F<sub>4</sub>H<sub>3</sub>Na [No. 148] by HSE06 => calculated band gap E<sub>g</sub> 9.90 eV
Al<sub>3</sub>NaP<sub>2</sub>S<sub>2</sub> [No. 115] by r²SCANh => calculated band gap E<sub>g</sub> 2.98 eV
cesium dititanate (Cs<sub>2</sub>Ti<sub>2</sub>O<sub>5</sub>) [No. 12] by HSE06 => calculated band gap E<sub>g</sub> 5.18 eV
hexagonal mercuric oxide by HSE06 => calculated band gap E<sub>g</sub> 2.42 eV; vs measured: HgO (Pnma): band gap 1.9 eV (powder)
potassium orthovanadate (K<sub>3</sub>VO<sub>4</sub>) [No. 2] by an optimally tuned hybrid => calculated band gap E<sub>g</sub> 7.27 eV
EuBi2S4 [R-3m] by r2SCAN => calculated band gap E<sub>g</sub> 0.00 eV
Tl3B2Cl9 [P-1] by r²SCAN+rVV10 => calculated band gap E<sub>g</sub> 2.64 eV
CrCuF<sub>6</sub> [No. 148] by r²SCANh => calculated band gap E<sub>g</sub> 1.52 eV
AsCs<sub>2</sub>Li [No. 63] by HSE06 => calculated band gap E<sub>g</sub> 1.43 eV
BCuS<sub>3</sub>Zn [No. 9] by HSE06 => calculated band gap E<sub>g</sub> 3.24 eV
thiophosphoryl fluoride (PSF<sub>3</sub>) [No. 164] by r²SCAN+D4 => calculated band gap E<sub>g</sub> 5.34 eV
BMnO<sub>3</sub> [No. 148] by r²SCAN+U+rVV10 => calculated band gap E<sub>g</sub> 0.87 eV
AgI [R3m] by HSE06 => calculated band gap E<sub>g</sub> 2.14 eV; vs measured: AgI (wurtzite, P63mc): band gap 2.8 eV (300 K)
AgC<sub>2</sub>Na [No. 123] by r2SCAN => calculated band gap E<sub>g</sub> 1.20 eV
hexagonal perovskite Ba<sub>5</sub>O<sub>15</sub>Ta<sub>4</sub> by DD-r²SCANH with spin-orbit coupling => calculated band gap E<sub>g</sub> 5.31 eV; vs measured: band gap 3.98 eV (powder, UV-vis diffuse reflectance)
Ba<sub>2</sub>NbO<sub>6</sub>Tl [No. 99] by HSE06 => calculated band gap E<sub>g</sub> 2.69 eV
LiLuO<sub>2</sub> [No. 227] by HSE06 => calculated band gap E<sub>g</sub> 5.82 eV
FeSnW [No. 216] by HSE06 => calculated band gap E<sub>g</sub> 0.87 eV
AsPdSc [No. 216] by HSE06 => calculated band gap E<sub>g</sub> 0.77 eV
FeCr2O4 [Fd-3m] by r2SCAN => calculated band gap E<sub>g</sub> 0.47 eV; vs measured: FeCr2O4 (Fddd): band gap 2.5 eV (single crystal, 10 K, optical conductivity onset from reflectivity)
I<sub>3</sub>IrTe<sub>6</sub> [No. 167] by HSE06 => calculated band gap E<sub>g</sub> 1.31 eV
C40 NbSi2 [P6222] by PBE => calculated band gap E<sub>g</sub> 0.00 eV; vs measured: band gap 0 eV (a metal, no gap)
Bi<sub>2</sub>OS<sub>2</sub> [No. 129] by HSE06 => calculated band gap E<sub>g</sub> 1.30 eV; vs measured: band gap 0.99 eV (tetragonal layered, CeOBiS2 type, powder, diffuse reflectance)
CsAgCl3 [I4/mmm], no spin by HSEsol => calculated band gap E<sub>g</sub> 0.18 eV
ordered Na<sub>0.5</sub>Li<sub>0.5</sub>LuO<sub>2</sub> [No. 13] by HSE06 => calculated band gap E<sub>g</sub> 5.64 eV
Al<sub>2</sub>CN<sub>2</sub>Si [No. 36] by r2SCAN => calculated band gap E<sub>g</sub> 3.90 eV
Sb<sub>2</sub>SiTe<sub>2</sub>Zn<sub>3</sub> [No. 115] by r²SCANh => calculated band gap E<sub>g</sub> 0.83 eV
Ga<sub>3</sub>Pd<sub>5</sub> [No. 55] by PBE => calculated band gap E<sub>g</sub> 0.00 eV
Bi2MoO6 [Fmm2] by HSE06 => calculated band gap E<sub>g</sub> 3.51 eV; vs measured: Bi2MoO6 (orthorhombic Aurivillius, Pca21): optical gap 2.7 eV (approximate)
LiScS2 [P-3m1] by r2SCAN => calculated band gap E<sub>g</sub> 1.75 eV
BiF<sub>6</sub>NaTl<sub>2</sub> [No. 225] by r2SCAN => calculated band gap E<sub>g</sub> 4.11 eV
Li<sub>2</sub>Na<sub>2</sub>S<sub>8</sub>Sn<sub>3</sub> [No. 81] by HSE06 => calculated band gap E<sub>g</sub> 2.98 eV